Calculated properties

thorium tantalum nitride (ThTaN$_3$) [#62] by r2SCAN, Reuss's bound at 300 K => r2SCAN Reuss-averaged bulk modulus at 300 K 246.5 GPa
lithium bismuth selenide (LiBiSe$_2$) [#227] by r²SCAN => volume 24.4 A^3/atom
tin oxide (SnO) [#186] by r²SCAN => mass density 5.15 g cm⁻³, decomposition energy (negative if stable) 427 meV atom⁻¹, cohesive energy per atom 4.03 eV atom⁻¹ [experimental value: SnO (P4/nmm): density = 6.4465 g/cm³ (273 K, specific gravity, calcined at 300 C), cohesive energy = 837.1 kJ/mol (atomisation enthalpy at 298 K)]
GaCsGe₄Se₁₀ [I4̄, tetragonal] by r2SCAN+rVV10 => mass density 3.65 g cm⁻³, decomposition energy (negative if stable) 29 meV atom⁻¹, cohesive energy per atom 3.44 eV atom⁻¹
Ni8Sb11Te5 [R3] by r²SCAN => volume 20.9 A^3/atom
Sr$_2$TmSbO$_6$ [#14] by r²SCAN => volume 13.8 A^3/atom
ZnGaIO$_6$ [#150] by G0W0@r2SCAN => computed G0W0 band gap 4.01 eV
silver antimonide (Ag$_5$Sb) [#59], (010) surface plane, slab: large by RPBE => RPBE adsorption energy of S -0.44 eV
HfSiTe [P4/nmm] by vdW-DF-cx => volume 21.2 A^3/atom [experimental value: volume = 21.84 Å³/atom (diffraction)]
Ba3Ru4Sn13 [Pm-3n] by r²SCAN => shear elastic modulus 34 GPa, modulus of elasticity in tension 89 GPa
barium copper tin selenide (BaCu$_2$SnSe$_4$) [#152] by r2SCAN+rVV10 => mass density 5.55 g cm⁻³, decomposition energy (negative if stable) 10 meV atom⁻¹, cohesive energy per atom 3.96 eV atom⁻¹ [experimental value: BaCu2SnSe4 (orthorhombic, Ama2): density = 5.501 g/cm³ (X-ray density)]
MgCoGe [P4/nmm] by r²SCAN (remark: the magnetic order is undecided) => largest atom-resolved magnetic moment 0.36 μB, magnetization 0.00 T, magnitude of the spin polarization at the Fermi level 0.00 %, energy of the lowest non-ferromagnetic order relative to the ferromagnetic state -1 meV per magnetic atom